DFT results

[optB88-vdW] Sc4Ru3Ga intermetallic (space group R-3m), V_Ru⁰ (8-fold site), relative to the pure elements, supercell of 32 atoms (remark: doubtful: it includes the strain energy of another functional's geometry): defect formation enthalpy ΔH_f = 1.6 eV
[HSE06] Ni2AuInSb (nickel gold indium antimonide) (space group P3m1), V_Sb⁰, 45-atom supercell: DOS near E_F (about ±0.4 eV) = 0.357 states/eV per atom
[PET-MAD-S 1.6 (machine-learned potential)] La2AsSe (space group I41/amd), Sn_As, 1 of 8 replaced: ΔE_sub = 2.3 eV
[PBEsol+DMFT] Cu2MnSiS4 (space group I-42m), V_Mn⁰, 32-atom supercell: maximum long-time d-shell magnetic moment in the paramagnetic phase = 4.758 Bohr magnetons, highest instantaneous on-site magnetic moment of the d electrons = 4.784 Bohr magnetons
[r2SCAN+SOC] MgAg3In3 intermetallic (space group R-3), (0001) face, film 11.1 angstroms in thickness (remark: doubtful: it includes the strain energy of another functional's geometry): surface energy σ = 0.9 J m⁻²
[vdW-DF2] B4P2AsSb (space group P-4m2), neutral As vacancy, 32-atom cell: M_tot per cell = 0.998 Bohr magnetons, highest spin magnetic moment among all atomic sites = 0.100 Bohr magnetons
[LDA] fluorite-type AuIn2 (remark: doubtful: it includes the strain energy of another functional's geometry): heat of formation = -0.3 eV atom⁻¹; vs experimental value: formation enthalpy -18 kcal/mol (298.15 K)
[HSE06] SrCaAg intermetallic (space group C2/m), (110) face, film 12.1 angstroms in thickness: calculated electronic band gap = 0.0 eV
[r2SCAN] AuSn4, (010) film, about 12 Å thick, with Ge for the outermost Sn: WF = 4.3 eV
[HSE06] LaAg3Sb2 (space group P-3m1), (10-10) surface, 8.0 Å film (remark: doubtful: it includes the strain energy of another functional's geometry): surface energy σ = 0.8 J m⁻²
[optB88-vdW] BaO6Br2 (space group C2/c), V_Ba⁰, 36-atom supercell: M_tot per cell = 2 Bohr magnetons, highest spin magnetic moment among all atomic sites = 0.117 Bohr magnetons
[r2SCAN] CaPd4Ga2Al intermetallic (space group R-3m), V_Ga⁰, 32-atom supercell (remark: doubtful): DOS near E_F (about ±0.4 eV) = 0.393 states/eV per atom
[LDA] Ge2SnF8, neutral Sn-on-Ge antisite in a sheet, 33-atom cell (remark: doubtful): conduction band minimum below the vacuum level = 3.7 eV
[SCAN+rVV10] Ga12Al6As11TeSb6 (space group P31m): calculated HOMO-LUMO gap = 0.000 eV
[HSE06] Pb2SeTe(110) surface (space group P2/m), film 7.7 angstroms in thickness: calculated electronic band gap = 1.3 eV; vs experimental value: bulk PbSe0.5Te0.5 (alloy, Fm-3m): band gap 0.3 eV (300 K, optical gap)
[HLE17] Mg4Ag5Bi (space group P4/mmm), (110) surface, 4.8 Å film (remark: doubtful): DOS near E_F (about ±0.2 eV) = 0.415 states/eV per atom
[HSE06] ScHfRhCo (space group F-43m), (110) surface, 6.7 Å film (remark: doubtful: it includes the strain energy of another functional's geometry): surface energy σ = 1.9 J m⁻²
[r2SCAN] Pb4SSe2Te (space group Cmmm), As_Se, 1 of 8 replaced: lattice parameter along the a axis = 8.792 Å, cell length b = 12.42 Å, unit cell dimension c = 4.360 Å, average distance from the dopant site to its 6 nearest neighbors = 3.008 Å, ΔV/V (per-atom volumes) = -0.786 %
[r2SCAN] MoIr5RhGa (space group Pmmm): transverse acoustic velocity v_T in polycrystalline form = 3.105 km s⁻¹, θ_D from the mean sound velocity = 424.6 K
[PBEsol] W4C3 (tungsten carbide) (space group R-3m): heat of formation = 0.1 eV atom⁻¹
[r2SCAN+D3(BJ)] HfSn3SSe7 (space group P3m1), Sb_Se (site 4 of 7), 1 of 21 replaced: ΔE_sub = 1.9 eV
[r2SCAN] Fe2Pt2Ni3 intermetallic (space group I4/mmm), (001) face, film 12.4 angstroms in thickness: calculated electronic band gap = 0.0 eV
[r2SCAN] Fe3Al (triiron aluminide) (space group Fm-3m), Cu_Al, 1 of 8 replaced: DOS near E_F (about ±0.4 eV) = 0.739 states/eV per atom, degree of spin polarisation around E_F = -55.23 %, M_tot per cell = 60.92 Bohr magnetons, highest spin magnetic moment among all atomic sites = 2.797 Bohr magnetons
[PBEsol] palmierite-type strontium orthovanadate, In_Sr (10-fold site), 1 of 6 replaced (remark: doubtful): ΔE_sub = 5.5 eV